Crystal; Space group; Case; Method; Remark; Theoretical electronic band gap [eV]; experiment
NbYO4; No. 36; -; hybrid DFT (HSE06); -; 4.54; NbYO4 (C2/c): optical gap = 4.3 eV (luminescence excitation spectrum)
BaS3; No. 12; in the BaSe3 lattice; DFT (LDA); -; 0.00; BaS3 (P-421m): band gap = 2.51 eV (nanostructure, diffuse reflectance)
Zn2Ga2YLa; No. 164; -; WC; -; 0.00; -
Zn3Se2Te; No. 119; -; vdW-DF-C09; -; 1.03; -
Al2CO; No. 166; +2.25% (10-10) biaxial strain; DFT (r2SCAN); -; 0.89; -
CaAuSi3; I4mm; -; hybrid DFT (HSE06); -; 0.00; -
W3Hf2Ta; No. 123; -; TPSS; -; 0.00; -
Al3GaN4; No. 156; -; hybrid DFT (HSE06); -; 4.77; Al0.75Ga0.25N (alloy, wurtzite, P63mc): band gap = 5.25 eV (film, 300 K, deep-UV photoluminescence)
BeRb2Cs2As2; No. 166; -; RS-DDH; -; 1.90; -
Cd3Be2SSe4; No. 44; -; DFT-PBEsol; -; 1.29; -
Mg5Se2STe2; No. 8; -; DD-RSH-CAM; -; 3.28; -
Ti2InN; C2/m; -; hybrid DFT (HSE06); -; 0.00; Ti2InN (Cr2AlC type, P63/mmc): band gap = 0 eV (a metal, no gap)
NbTlOBr4; No. 5; at 4 GPa; rev-vdW-DF2; -; 0.72; -
ZnCdMg2S4; No. 160; -; B1WC; -; 2.03; -
CoYC2; No. 38; -; hybrid DFT (HSE06); -; 0.00; -
GaCd2NaSe2S2; No. 42; -; DD-r2SCANH; -; 2.96; -
trigonal Se; No. 152; +1.5% [1-100] uniaxial strain; optB88-vdW; doubtful: it relaxed to a cell whose proportions differ from the given one's by over 8%; 0.66; unstrained Se (hexagonal, P3121): band gap = 1.74 eV (300 K)
In4AsBi3; P-43m; -; hybrid DFT (HSE06); -; 0.00; -
Sr2Cr2OTe2F2; I4/mmm; at 12 GPa; hybrid DFT (HSE06); -; 0.00; -
Al4GaAsSb4; No. 160; -; DFT (r2SCAN); doubtful: so small a gap may close between the k-points; 0.06; -
Zn4VTi; No. 216; -; hybrid DFT (HSE06); not the ground state; 0.00; -
LiHf2Ti; P4/mmm; -; DFT-PBEsol; -; 0.00; -
Cs2KNaOI2; Immm; +2.4% biaxial strain in the (001) plane; B3LYP+SOC; -; 3.03; -
BaNaSF; No. 129; -; r2SCAN+D4; -; 3.96; -